{"compound": "NaNb3O8", "space_group": "Pmmn", "measured": "volume = 14.05 Å³/atom (diffraction)", "method": "DFT-HSE06", "volume [Å3/atom]": 14}
{"compound": "Ca2Y2HfCO2N2", "space_group": "P4/nmm, tetragonal", "method": "DFT-r2SCAN", "volume [Å3/atom]": 14}
{"compound": "Ba2ZrSe4", "space_group": "I4/mmm, tetragonal", "method": "vdW-DF3-opt2", "volume [Å3/atom]": 31}
{"compound": "TiTa6MoP8", "space_group": "Cmm2, orthorhombic", "method": "DFT-PBEsol", "volume [Å3/atom]": 15}
{"compound": "Lu5Ag2Sb", "space_group": "I4/mcm, tetragonal", "method": "r²SCAN+rVV10", "volume [Å3/atom]": 24}
{"compound": "Sr6Ti5O14(O2)2", "space_group": "P21/c", "method": "r²SCAN+U", "volume [Å3/atom]": 12}
{"compound": "Li3MgZnAl7Sb4Te8", "space_group": "P1", "method": "r²SCAN+rVV10", "volume [Å3/atom]": 30}
{"compound": "CsNb16V9Cr12Si6Bi2", "space_group": "P-6m2, hexagonal", "method": "DFT-r2SCAN", "volume [Å3/atom]": 16}